## C9H5N in P-1, at 3 GPa
B3LYP results
computed direct band gap: 4.199 eV

## MnCo₇ in Fm3̄m, (001) in-plane biaxial strain of -1%
PBEsol results
mean atomic volume: 10.3 A^3/atom

## ZnSb2O6 in P-31m
N12 results
elastic modulus C33: 157.3 GPa
elastic modulus C44: 39.96 GPa
ν (Hill average): 0.320
polycrystalline longitudinal sound velocity: 5.699 km/s
aggregate shear-wave velocity VS: 2.935 km/s
θD^el: 433.4 K
expt.: ZnSb2O6 (tetragonal trirutile, P42/mnm): Debye temperature 539 K (ceramic, calorimetric, heat capacity)

## FeIn₄ in Im3̄m
PBEsol+DMFT results
largest persistent d-electron local moment in the paramagnet: 1.302 μB
instantaneous d-shell moment (maximum over sites): 2.079 μB
quasi-particle mass in units of the bare band mass: 2.182